Computed values

| formula | symmetry | case | experiment | functional | remark | result |
|---|---|---|---|---|---|---|
| cubic intermetallic SmScIr4 | F-43m, No. 216 | - | - | PBEsol | - | magnetic moment 0.9 μB per atom |
| Pd | Fd-3m | (001) surface, 8.4 Å film | Pd (Fm-3m): work function 5 eV (photoelectric) | PBEsol | - | work function 5.0 eV |
| hexagonal WNbO4 (tungsten niobium oxide) | P-6m2, No. 187 | - | - | PBE+D3(BJ) | - | lattice constant a 2.892 Å; lattice constant c 9.857 Å |
| SiGe2N4 | Imma | - | - | TPSS | doubtful: it includes the strain energy of another functional's geometry | energy of mixing from Si3N4 and Ge3N4 in the Fd-3m structure 2.971 meV/atom |
| tetragonal ordered BaZr0.5Ti0.5O3 | P4mm, No. 99 | - | - | PBEsol | - | lattice constant a 5.730 Å; lattice constant c 4.168 Å |
| B4N2PAs | P3m1 | (11-20) surface, 5.9 Å film | - | SevenNet-0 (machine-learned potential) | doubtful: the cells may differ in a second way, such as a distortion that only some of them made, so their differences needn't come from the stated change | surface energy -0.9 J/m² |
| monoclinic O1 Pb4 S1 Se1 Te1 | P2/m, No. 10 | - | - | PBE | - | density 7.987 g/cm³; mean distance to the nearest neighbour 2.765 Å; lattice constant a 7.345 Å; lattice constant b 4.341 Å; lattice constant c 7.512 Å; β of the conventional cell 109.9 ° |
| cubic tin diselenide | Fd-3m, No. 227 | - | SnSe2 (P-3m1): volume 25.73 Å³/atom (diffraction) | PET-OMat-S (machine-learned potential) | - | volume 28 Å³ per atom |
| tetragonal TiVN2 (titanium vanadium nitride) | P4/mmm, No. 123 | (110) facet, 8.3 Å thick film | - | LDA | doubtful: it includes the strain energy of another functional's geometry | surface energy 1.6 J/m² |
| tetragonal CaCu2Si2 (calcium copper silicide) | I4/mmm, No. 139 | (100) facet, 6.1 Å thick film | - | LDA | - | calculated band gap 0.0 eV |
| rhombohedral ordered ScIn0.5Ga0.5O3 | R3, No. 146 | Pb-on-Ga substitution (Pb_Ga), substituted fraction x = 1/4 | - | r²SCAN | - | lattice constant a 5.368 Å; lattice constant c 14.31 Å; mean distance from the doped site to its 6 nearest neighbours 2.312 Å; change in volume per atom 3.290 % |
| orthorhombic ordered In0.8Ga0.2P0.2As0.8 | Imm2, No. 44 | - | - | LDA | - | calculated band gap 0.0 eV |
| trigonal ordered HfS0.5Se1.5 | P3m1, No. 156 | As-on-S substitution (As_S), substituted fraction x = 1/4 | - | r2SCAN+D3(BJ) | doubtful | substitution energy 2.8 eV |
| trigonal C1 Ge1 Pb1 Si1 | P3m1, No. 156 | - | - | MACE-MPA-0 (machine-learned potential) | - | formation energy 0.6 eV per atom |
| orthorhombic ordered CsSn0.5Ge0.5Br2Cl | Pmmm, No. 47 | - | - | PBEsol | - | density 4.122 g/cm³; mean distance to the nearest neighbour 2.957 Å; lattice constant a 5.458 Å; lattice constant b 5.549 Å; lattice constant c 11.28 Å; mean distance from Br to its 2 nearest neighbours 2.785 Å |
| zinc-blende AlP | F-43m | - | - | GFN1-xTB (tight binding) | - | highest zone-centre vibration of the computed cell 368.5 cm⁻¹ |
| intermetallic TaW | - | thin (100)-oriented layer, thickness of about 11 Å, with substitution of the outermost Ta by Nb | - | PBE | - | density of states within about 0.2 eV of the Fermi level 1.109 states/eV per atom |
| rhombohedral intermetallic CdAl4 | R-3m, No. 166 | (10-11) facet, 10.0 Å thick film | - | PBEsol | - | work function 4.1 eV |
| rhombohedral C2 Sb1 V1 | R3m, No. 160 | freestanding sheet, layer count 3 | - | PBE+D3(BJ) | - | mean distance to the nearest neighbour 1.999 Å; height between the outermost atoms 17.24 Å; mean spacing of the layers 6.911 Å |
| monoclinic Bi1 Sb5 Te9 | Cm, No. 8 | freestanding sheet, 1L nanosheet | - | LDA | - | hole mass (harmonic mean over directions) 0.673 m_e |
| rhombohedral ordered PbSe0.5Te0.5 | R-3m, No. 166 | (11-20) facet, 9.0 Å thick film | bulk PbSe0.5Te0.5 (alloy, Fm-3m): band gap 0.3 eV (300 K, optical gap) | HSE06@PBE | - | calculated band gap 1.5 eV |
| tetragonal cupric oxide | P4_2/mmc, No. 131 | (101) facet, 7.6 Å thick film | CuO (C2/c): work function 5.34 eV (photoemission) | PBEsol | - | work function 5.4 eV |
| tetragonal ordered Sn0.5Ge0.5Se2 | I-4, No. 82 | Al-on-Sn substitution (Al_Sn), Al doping level: 20% | - | PBE+D3 | - | calculated widest gap near the Fermi level 1.194 eV; calculated gap between filled and empty levels 0.000 eV |
| Hf2TiS6 | - | neutral Hf-on-Ti antisite in a sheet, 36-atom cell | - | PBE | - | ionization energy 6.2 eV |
| trigonal HfWN2 (hafnium tungsten nitride) | P-3m1, No. 164 | (10-10) facet, 5.0 Å thick film | - | PBE | - | density of states within about 0.2 eV of the Fermi level 0.476 states/eV per atom |
| cubic MnPtAs (manganese platinum arsenide) | F-43m, No. 216 | (110) facet, 4.2 Å thick film | - | PBEsol | - | mean distance to the nearest neighbour 2.488 Å; distance between the film's outermost nuclei 2.128 Å; shortest distance between two atoms 2.481 Å |
| tetragonal ordered Sc0.5Al0.5N | P4/mmm, No. 123 | (110) facet, 12.9 Å thick film | - | PBEsol | - | surface energy 1.1 J/m² |
| orthorhombic aluminum niobate | Pbcn, No. 60 | (010) facet, 16.9 Å thick film | - | PBEsol | - | ionization energy 6.8 eV |
| iridium | - | - | volume 14.15 Å³/atom (diffraction) | r²SCAN | - | volume 14 Å³ per atom |
| cubic Zr2CuSe4 (zirconium copper selenide) | Fd-3m, No. 227 | - | - | GFN1-xTB (tight binding) | - | volume 23 Å³ per atom |
| 2H-WSSe | - | - | WSSe (alloy, P63/mmc): optical gap 1.77 eV (1 layer, micro-photoluminescence peak) | PBE+D3(BJ) | - | calculated smallest direct gap 1.721 eV |
| ScGa2AlO6 | R3 | Zn substituting for Ga (site 2 of 2), 1 in 8 | - | PBEsol | - | net spin moment of the cell 1 μB; largest spin moment on one atom 0.097 μB |